DFT results

Q: What does r2SCAN+rVV10 give for Pb₂CuTeO₆ (I4/m) (remark: doubtful)?
A: The direction-averaged hole mass m$_{h}$ (harmonic mean) is 1.029 m0.

Task: estimate the PBE+D3(BJ) result for Cs$_{2}$CuAsCl$_{6}$ (Fm$\bar{3}$m, No. 225).
Answer: calculated smallest direct gap 1.401 eV

Task: estimate the PET-OMat-S (machine-learned potential) result for ferroelectric LiTaO3 (R3c) (+1.2% biaxial strain in the (0001) plane).
Answer: E$_{strain}$ 1.955 meV per atom and average in-plane stress (σ$_{xx}$ + σ$_{yy}$)/2 (tensile > 0) 2.429 GPa

Q: What does PET-OMAD-S+D3(BJ) (machine-learned potential) give for Se (selenium) (P3$_{1}$21, No. 152)?
A: The average volume per atom is 22.4 A^3/atom.
As measured, it has a volume of 27.26 Å³/atom (diffraction).